- orthorhombic Si$_2$CN$_4$ (Aea2): PET-OMat-S (machine-learned potential) ΔH$_f$ -0.74 eV/atom
- monoclinic C$_2$H$_6$Zn (P2$_1$/c): HSE06+D3(BJ) (remark: doubtful) harmonic mean of the directional hole effective masses 2.149 m_e
- PtPdSi2 (P21/m): optB88-vdW mean atomic volume 15.5 Å³/atom
- orthorhombic SnH$_3$Cl (Cmc2$_1$): rev-vdW-DF2 harmonic mean of the directional hole effective masses 1.690 m_e
- orthorhombic PdGeS (Pca2$_1$): DFT (PBEsol) Im(ñ) at 193 nm 1.779
- Ru2NiGeSi2 (P4/mmm): SevenNet-l3i5 (machine-learned potential) ΔH$_f$ -0.39 eV/atom
- trigonal Co-Ni-Ru-Al compound CoNi$_4$Ru$_2$Al$_4$ (P3m1), +0.75% shear strain between [11-20] and [1-100]: DFT (PBEsol) mean nearest-neighbour (NN) spacing 2.407 angstrom, shortest Ni–neighbor distance in the first coordination shell 2.418 angstrom, longest Ni–X distance (X = first-shell neighbor) 2.888 angstrom
- tetragonal lanthanum lutetium vanadium oxide LaLuV$_2$O$_8$ (I-4m2), -2.4% biaxial strain in the (100) plane: r2SCAN meta-GGA electron effective mass m* 1.20 m_e
- orthorhombic Ag-Au compound Ag$_9$Au (Pmmm): PET-MAD-S 1.6 (machine-learned potential) ΔH$_f$ -0.02 eV/atom
- Sr3Zr2O7 (I4/mmm): MACE-MPA-0 (machine-learned potential) mean atomic volume 15.5 Å³/atom
- monoclinic sodium aluminum arsenide NaAlAs (C2/m): TM calculated band gap E$_g$ 0.00 eV
- rhombohedral Hf$_3$Si$_3$N$_8$ (R3): GLLB-SC calculated band gap E$_g$ 4.89 eV
- MgHf2N (R-3m), started as C2/m: RPA@r2SCAN ΔE relative to R-3m -0.51 meV per atom
- rhombohedral As$_2$S$_2$Se (R3m): r2SCAN+D3(BJ) (remark: doubtful) harmonic mean of the directional hole effective masses 1.199 m_e
- SO2Cl2 (Fdd2), at 4 GPa: HSE06+D3 (remark: doubtful) harmonic mean of the directional hole effective masses 4.252 m_e
- AgCu2GaTe4 (Pmm2): DFT (PBEsol) density of states within about 0.4 eV of the Fermi energy 0.551 states/eV per atom, relative energy vs. I-42m ordering 9.072 meV per atom
- tetragonal Mn-Pt-Ni compound MnPt$_3$Ni$_4$ (P4/mmm), -1% biaxial strain in the (001) plane: HSE12s (remark: not the ground state) magnetization M 1.20 μB per atom
- LiCo2SbSe4 (I-42m), -1.5% biaxial strain in the (001) plane, other dimensions held: DFT (PBEsol) density of states within about 0.2 eV of the Fermi energy 0.795 states/eV per atom, ΔE vs. the undeformed cell 3.356 meV per atom, average in-plane normal stress (+ tensile, − compressive) -1.720 GPa
- rhombohedral ordered Sn$_{0.4}$Si$_{0.2}$Ge$_{0.4}$ (R3m): HSE06 hybrid DFT (remark: doubtful) calculated direct gap E$_g$,dir 0.385 eV
- AuAlS2 (R3m): TASK (remark: doubtful) electron effective mass m* 0.22 m_e
- trigonal Sc-Au-Ga compound Sc$_2$AuGa$_3$ (P3m1), +5.4% shear strain between [0001] and [11-20]: MN15-L density of states within about 0.2 eV of the Fermi energy 0.264 states/eV per atom
- C4H4O2 (P-1): r2SCAN+D3(BJ) mean atomic volume 9.8 Å³/atom [observed: volume = 10.39 Å³/atom (118 K, diffraction)]
- TiO$_2$-B: DFT (PBEsol) mean atomic volume 11.8 Å³/atom [observed: TiO2 (P42/mnm): volume = 10.41 Å³/atom (diffraction)]
- monoclinic Sr-Mg-Sn compound Sr$_2$MgSn$_3$ (Cm): r2SCAN meta-GGA density of states within about 0.2 eV of the Fermi energy 0.201 states/eV per atom, Hill shear modulus 16.86 GPa, Young's modulus E in the Hill approximation 43.86 GPa, Poisson's ratio (Voigt–Reuss–Hill average) 0.301, longitudinal sound speed in the polycrystalline material 3.433 km s⁻¹, v$_t$ (polycrystal) 1.832 km s⁻¹